formula & space group & system & method & remark & result & measured \\
\hline
YMg$_{2}$SbO$_{6}$ & R3, No. 146 & strained +3.6% in shear between [0001] and [1$\bar{1}$00] & WC & - & calculated smallest direct gap 3.784 eV & - \\
Ni$_{2}$CoRuSi$_{8}$ & R$\bar{3}$m, No. 166 & -1% strain applied along the [1$\bar{1}$00] axis & HSE06 hybrid DFT & - & calculated bandgap 0.0 eV & - \\
Sn$_{2}$InLu & P4/nmm, No. 129 & - & r²SCAN+SOC & - & density of states within about 0.2 eV of the Fermi energy 0.384 states/eV per atom & - \\
NbTaSr$_{2}$N$_{2}$O$_{4}$ & I4, No. 79 & - & GGA-PBEsol & - & V/N 13 A^3/atom & - \\
C$_{6}$H$_{2}$F$_{4}$O$_{2}$ & P2$_{1}$/c, No. 14 & at 1 gigapascals & r²SCANh & - & calculated bandgap 4.1 eV & - \\
C$_{15}$H$_{10}$O$_{2}$ & P$\bar{1}$, No. 2 & at 4.5 gigapascals & non-SCC DFTB+LJ (tight binding) & doubtful & direction-averaged hole mass m$_{h}$ (harmonic mean) 5.554 m_e & - \\
SnRhHfLi & F$\bar{4}$3m, No. 216 & - & r2SCAN meta-GGA & - & minimum optical phonon frequency ω$_{min}$ at the Γ point (imaginary modes negative) 153.3 cm-1 & - \\
InNbScC & P$\bar{3}$m1, No. 164 & - & MACE-MPA-0 (machine-learned potential) & - & enthalpy of formation -0.5 eV atom⁻¹ & - \\
Zr10CrW & P-1 & - & HISS & - & density of states within about 0.4 eV of the Fermi energy 0.915 states/eV per atom & - \\
Sn$_{6}$Ni$_{3}$CoY & Cm, No. 8 & - & MACE-MPA-0 (machine-learned potential) & - & V/N 20 A^3/atom & - \\
MgPbS$_{2}$ & I$\bar{4}$2d, No. 122 & - & GGA-PBEsol & - & V/N 28 A^3/atom & - \\
AgCuF6 & P312 & +3.6% shear strain between [1-100] and [0001] & PBEsol+DMFT & - & maximum PM-phase persistent d-shell moment 0.284 Bohr magnetons; maximum equal-time d-shell moment 0.963 Bohr magnetons & - \\
SnAu$_{3}$ & Fm$\bar{3}$m, No. 225 & - & r2SCAN meta-GGA & - & enthalpy of formation 0.0 eV atom⁻¹ & - \\
CdCu$_{2}$SiTe$_{3}$S & Pc, No. 7 & - & GGA-PBEsol & - & enthalpy of formation -0.2 eV atom⁻¹ & - \\
Sc$_{3}$Y$_{3}$AsSe$_{5}$ & Cm, No. 8 & lattice fixed to that of Y$_{3}$Sc$_{3}$AsS$_{5}$ & v2-sregTM & - & density of states within about 0.4 eV of the Fermi energy 0.436 states/eV per atom & - \\
CoSc$_{2}$Mg & P4/mmm, No. 123 & - & mBEEF & - & density of states within about 0.2 eV of the Fermi energy 0.351 states/eV per atom; mean Fermi speed 4.475 10⁵ m/s; spin polarisation in the vicinity of the Fermi level 79.74 %; maximum atom-resolved spin moment 1.484 Bohr magnetons & - \\
Rb$_{2}$FrSbTe$_{4}$ & I$\bar{4}$2m, No. 121 & - & r2SCAN meta-GGA & - & average electron effective mass 0.56 m_e & - \\
Ba$_{2}$PBr & R$\bar{3}$m, No. 166 & - & SevenNet-l3i5 (machine-learned potential) & - & bulk modulus K 24 GPa & - \\
MnInMgCl$_{6}$ & P312, No. 149 & - & r2SCAN meta-GGA & - & V/N 24 A^3/atom & - \\
GaZnTi$_{6}$ & Pm$\bar{3}$, No. 200 & - & SOGGA & - & density of states within about 0.2 eV of the Fermi energy 0.795 states/eV per atom & - \\
Na2ZnTiTe4 & I-4 & - & r2SCAN meta-GGA & - & direction-averaged hole mass m$_{h}$ (harmonic mean) 0.879 m_e & - \\
V6TeSe & P3 & at 3 GPa & GGA-PBEsol & - & V/N 13 A^3/atom & - \\
C26H16O2 & P21/c & at 1.5 GPa & r²SCAN+D3(BJ) & - & V/N 9 A^3/atom & C26H16O2 (P21/c) at ambient pressure: volume = 10.26 Å³/atom (296 K, diffraction) \\
Cr2Ni2AgAu3 & Fmmm & on the lattice of Cr2Pd2AgAu3 & DFT-LDA & - & magnetic moment per atom 1.0 μ_B/atom & - \\